First-principles data

Formula	Symmetry	Method	Calculated band gap [eV]	experimental value
tetragonal ScOI	P4/nmm, tetragonal	HSE06 hybrid DFT	3.1	-
ZrGeO4	I41/a	HSE06 hybrid DFT	5.8	-
LiZnP	P63mc	HSE06 hybrid DFT	2.0	LiZnP (F-43m): band gap = 2.04 eV (optical measurement at room temperature)
rhombohedral TlLuTe2	R-3m, rhombohedral	G0W0 with spin-orbit coupling	1.3	-
hexagonal RbScO2	P6_3/mmc, hexagonal	HSE06 hybrid DFT	5.1	-
rhombohedral Ca2BiI	R-3m, rhombohedral	HSE06 hybrid DFT	1.6	-